| Formula | Symmetry | System | Theory | Remark | Result | measured |
|---|---|---|---|---|---|---|
| W2S3Se | Pc | - | rVV10 | - | calculated E_gap 0.94 eV | - |
| Bi6SeS5Te3 | Cm | - | r2SCAN+D3(BJ) | - | ΔEf -0.34 eV atom⁻¹ | - |
| Pt4NiAlCo4 | Cmmm | - | PET-OMat-S (machine-learned potential) | - | compression modulus 174 GPa | - |
| GaAl4NAs4 | Cm | Se substituting for As (site 1 of 4), 1 in 20 | GGA-PBEsol | - | substitution energy -0.25 eV | - |
| beryllium zinc sulfide BeZnS2 | - | film with its surfaces parallel to the (010) planes, t_film ≈ 12 Å, surface ∥ parent {10-10}_hex | MS-PBEl | - | electron affinity (EA) 2.50 eV | - |
| copper molybdate(1 0 0) surface | Cmcm | d_slab = 8.4 Å | r2SCAN+rVV10 | - | γ_surf 1.79 J m⁻² | - |
| ScZrRuIn intermetallic | P4mm | hafnium substitutional on scandium, substitution level 1/8 | HSE | doubtful: the moment doesn't fit the electron count, so bands are partly filled on this k-mesh | calculated gap between the highest occupied and lowest unoccupied levels 0.000 eV; net spin magnetisation per cell 0.502 μ_B; max. atomic spin moment ms 0.031 μ_B | - |
| Ge2Si7C3 | Cm | - | r²SCAN | - | cell length a 13.21 Å; cell length b 3.447 Å; unit cell dimension c 8.238 Å; crystal density 3.469 g/cm³; avg. NN distance rNN 2.033 Å; conventional unit cell angle β 105.2 deg | - |
| IrIn5 | Pmma | neutral In vacancy (site 3 of 4), 24-atom cell | r²SCAN | doubtful: the result may have an error that comes from the set-up or the analysis | average outward displacement of the defect's nearest neighbors -0.107 Å | - |
| Mg6SSe5 | C2/m | - | r²SCAN | - | cell length a 6.649 Å; cell length b 11.52 Å; unit cell dimension c 6.647 Å | - |
| β-ditantalum nitride | - | vanadium substitutional on tantalum, substitution level 1/18 | r2SCAN+SOC | - | substitution energy 0.19 eV | - |
| Sn2Cu2InYS6 | C2 | - | MACE-MPA-0 (machine-learned potential) | - | ΔEf -0.71 eV atom⁻¹ | - |
| yttrium nickel antimonide YNi4Sb2 | P4_2/mnm | - | r2SCAN+rVV10 | - | DOS within ~0.4 eV of EF 0.742 states/eV per atom | - |
| NiCu intermetallic | R-3m | (10-11) surface, d_slab = 8.5 Å | LDA | doubtful: it includes the strain energy of another functional's geometry | γ_surf 2.82 J m⁻² | - |
| AgAlSiTe4 | I-4 | neutral Si vacancy, 35-atom cell, from the pure elements | PET-OMat-S (machine-learned potential) | - | defect formation enthalpy ΔHf 2.19 eV | - |
| AuSnBi intermetallic | F-43m | (1 1 0) surface, d_slab = 7.2 Å | r²SCAN | - | DOS within ~0.2 eV of EF 0.280 states/eV per atom | - |
| hafnium oxide Hf2O | Pnnm | - | GGA-PBEsol | - | compression modulus 183 GPa | - |
| titanium chromium nitride TiCrN | P4/nmm | (1 0 0) surface, d_slab = 5.9 Å | GGA-PBEsol | - | DOS within ~0.2 eV of EF 0.737 states/eV per atom; DOS spin polarization near EF 18.08 %; max. atomic spin moment ms 1.242 μ_B | - |
| ordered Rb0.2Na0.8I(0 1 0) surface | C2/m | d_slab = 9.3 Å | r²SCAN | - | γ_surf 0.20 J m⁻² | - |
| calcium cobalt oxide Ca3Co2O6 | R-3c | magnesium substitutional on cobalt (site 1 of 2), substitution level 1/8 | r²SCAN | - | cell length a 9.048 Å; unit cell dimension c 10.36 Å; mean distance between the dopant and its 6 nearest neighbours 2.106 Å; atomic volume change ΔΩ/Ω0 0.076 % | - |
| HfNi2B2 | I4/mmm | - | PET-OMat-S (machine-learned potential) | - | ΔEf -0.64 eV atom⁻¹ | - |
| K8Na3Tl13 intermetallic | R-3m | - | r²SCAN | - | cell length a 11.12 Å; unit cell dimension c 23.36 Å | a = 11.089, c = 23.154 Å (X-ray diffraction) |
| scandium titanium nitride ScTi2N3 | Immm | - | PET-MAD-S 1.6 (machine-learned potential) | - | GH 163.2 GPa; E_VRH 401.3 GPa; Hill-averaged Poisson ratio 0.229; polycrystalline longitudinal sound velocity 9.627 km/s; vt (polycrystal) 5.705 km/s; elastic Debye temperature θD 870.7 K | - |
| La2Ir3ZnGe4 | C222 | neutral Ir vacancy (5-fold site), 30-atom cell, from the pure elements | vdW-DF-C09 | doubtful: it includes the strain energy of another functional's geometry | defect formation enthalpy ΔHf 1.26 eV | - |